According to SevenNet-l3i5 (machine-learned potential), NaCl-type yttrium monoselenide has a volume of 24.2 A^3/atom. In experiments on it, the volume is 23.76 Å³/atom (diffraction). At the DFT-PBEsol level, Al$_{3}$C$_{4}$Nb$_{3}$ [P3m1, #156] (at p = 5 GPa) shows a volume of 12.1 A^3/atom. At the DFT (LDA) level, Ge$_{2}$Sc$_{2}$Te$_{5}$ [P$\bar{3}$m1, #164] ((0001)-plane biaxial strain: -3%, cell clamped out of plane) shows a CBM effective mass of 0.54 m0. At the rev-vdW-DF2 level, ordered GaSe$_{0.75}$S$_{0.25}$ [P3m1, #156] shows a CBM effective mass of 0.15 m0. At the PBE0@PBE level, Hf$_{2}$LaO$_{7}$Y [Imma, #74] (ε$_{biax}$ = +1% in the (100) plane) shows a theoretical electronic band gap of 6.21 eV. According to PBEsol+D3(BJ), Si$_{2}$N$_{2}$O (disilicon dinitride oxide) [Cmc2$_{1}$, #36] has a volume of 11.6 A^3/atom. In the lab, Si2N2O (Cmc21) shows a volume of 11.81 Å³/atom (diffraction). According to MACE-MPA-0+D3(BJ) (machine-learned potential), Al$_{2}$LaLuO$_{6}$ [R32, #155] has a volume of 10.4 A^3/atom. According to PBE+D3(BJ), BiSb$_{3}$Se$_{3}$Te$_{3}$ [Cm, #8] has a volume of 29.1 A^3/atom.